Crystal & Space group & System & Theory & Remark & Result & measured \\
\hline
lithium indium ditelluride (LiInTe$_{2}$) & P3m1, #156 & - & DFT (r2SCAN) & - & calculated band-gap energy 0.29 eV & LiInTe2 (chalcopyrite, I-42d): band gap = 1.46 eV \\
ordered GeS$_{0.25}$Se$_{0.75}$ & Pm, #6 & uniaxial [100] strain of +1.2% & rVV10 & without LO-TO splitting & highest Γ-point phonon frequency 272 cm⁻¹ & - \\
GeZrO$_{4}$ & Cmmm, #65 & ε = +2% along [010], all other strain components zero & PET-MAD-S 1.6 (machine-learned potential) & - & energy relative to the unstrained structure 6.382 meV per atom; tension-positive uniaxial stress 8.880 GPa & - \\
YCr$_{6}$Ge$_{5}$Si & Cmcm, #63 & - & DFT (PBE) & - & lattice parameter a 8.276 Å; lattice parameter b 17.60 Å; c 5.088 Å & - \\
BaTlSiH & P3m1, #156 & - & PET-OMat-S (machine-learned potential) & - & lowest ω$_{opt}$(Γ) (< 0 if imaginary) 76.23 cm⁻¹ & - \\
SnSi$_{5}$C$_{6}$ & P3m1, #156 & ε = -3% along [1$\bar{1}$00], all other strain components zero & HSE06@PBE & - & calculated band-gap energy 1.09 eV & - \\
CoAlCu$_{2}$ & P4mm, #99 & - & EAM (force field) & doubtful: it relaxed to a cell whose proportions differ from the given one's by over 8% & lowest ω$_{opt}$(Γ) (< 0 if imaginary) 159.1 cm⁻¹ & - \\
Li13Al5 & P-3m1 & - & DFT (PBEsol) & - & near-Fermi-level density of states (DOS, window half-width ≈ 0.4 eV) 0.361 states/eV per atom & - \\
4H-carbon & - & - & MEAM (force field) & - & B$_{0}$ 444 GPa & C (diamond, Fd-3m): bulk modulus = 443 GPa \\
chalcopyrite cadmium tin diarsenide & - & - & DFT (PBEsol) & - & average volume per atom 28.0 A^3/atom & - \\
Mg2GeO4 & Fd-3m & +2% biaxial strain in the (110) plane, other dimensions held & GLLB-SC & - & calculated minimum direct band gap 5.652 eV & Mg2GeO4 (spinel, Fd-3m): optical gap = 5.1 eV (film, spectroscopic ellipsometry) \\
ordered WS$_{0.75}$Se$_{1.25}$ & Cm, #8 & ε = +3% along [010], all other strain components zero & PET-OMat-S+D3(BJ) (machine-learned potential) & - & energy relative to the unstrained structure 10.32 meV per atom; tension-positive uniaxial stress 5.559 GPa & - \\